First-principles data

Q: What does B1WC give for PbSb2SnO6 (No. 146)?
A: The volume is 18.5 Å³ per atom.

Q: What does PET-OMAD-S (machine-learned potential) give for Cs2MgI3Cl (Immm)?
A: The volume is 39.9 Å³ per atom.

Task: estimate the LDA result for WTe2 (tungsten telluride) (No. 160) (biaxially strained by -1.5% in the (0001) plane).
Answer: volume 23.7 Å³ per atom

Q: What does r2SCAN give for NiAs-type scandium monotelluride (No. 194)?
A: The volume is 25.8 Å³ per atom.

Task: estimate the r2SCAN result for Sr4Bi2O (No. 139).
Answer: volume 31.7 Å³ per atom

Task: estimate the PBEsol result for Ta3MoAl2C2 (No. 156).
Answer: volume 13.9 Å³ per atom

Task: estimate the r2SCAN result for Sc2InGaN4 (R3m).
Answer: volume 11.2 Å³ per atom

Task: estimate the r2SCAN result for GaAl2B2As5 (No. 44).
Answer: volume 18.9 Å³ per atom

Q: What does PET-OMAD-S (machine-learned potential) give for TeO2 (tellurium dioxide) (No. 43) (pressure: 10 GPa) (remark: doubtful: it relaxed to a cell whose proportions differ from the given one's by over 8%)?
A: The volume is 12.9 Å³ per atom.
Experiment gives TeO2 (P41212) at ambient pressure a volume of 14.70 Å³/atom (diffraction).

Q: What does r²SCAN+rVV10 give for HfTiSe2Te2 (Pm) (+0.5% biaxial strain in the (100) plane)?
A: The volume is 26.6 Å³ per atom.

Task: estimate the PET-OMat-S (machine-learned potential) result for TaFeAuAl (No. 216) (remark: not the ground state).
Answer: volume 15.6 Å³ per atom

Q: What does PBEsol give for In4AlBi2Sb3 (P1)?
A: The volume is 34.6 Å³ per atom.

Task: estimate the r2SCAN result for Ba3GaO4F (No. 140).
Answer: volume 17.0 Å³ per atom

Task: estimate the PET-OMat-S (machine-learned potential) result for Li2SiSSe2 (Imm2).
Answer: volume 21.7 Å³ per atom

Q: What does r2SCAN give for IrAgCu3 (No. 8) (biaxially strained by +3.6% in the (001) plane)?
A: The volume is 13.9 Å³ per atom.

Task: estimate the r²SCAN+rVV10 result for ordered SnSSe0.5Te0.5 (No. 6).
Answer: volume 26.3 Å³ per atom

Q: What does HSE06 give for HgAl2Se2Te2 (No. 5)?
A: The volume is 29.6 Å³ per atom.

Task: estimate the r2SCAN result for Cu3Au-type Pt3Mg.
Answer: volume 15.2 Å³ per atom
Measurements on Pt3Mg (P4/mmm) find a volume of 14.00 Å³/atom (diffraction).

Task: estimate the LAK result for B27 titanium monosilicide (biaxially strained by +1% in the (001) plane).
Answer: volume 15.2 Å³ per atom

Q: What does PET-MAD-S 1.6 (machine-learned potential) give for AlBAsSb (No. 25) (biaxially strained by +0.5% in the (001) plane)?
A: The volume is 20.7 Å³ per atom.

Q: What does r2SCAN give for La3Fe2RuCo6 (No. 12)?
A: The volume is 18.6 Å³ per atom.

Q: What does PET-MAD-S 1.6+D3(BJ) (machine-learned potential) give for Ta2O5 (tantalum(V) oxide) (No. 59)?
A: The volume is 13.7 Å³ per atom.
Experimentally, Ta2O5 (Pmmm) has a volume of 12.73 Å³/atom (diffraction).

Task: estimate the OFR2 result for HfScAg8 (No. 83).
Answer: volume 17.2 Å³ per atom

Task: estimate the SevenNet-0 (machine-learned potential) result for Hg5S4Se (Cm).
Answer: volume 27.8 Å³ per atom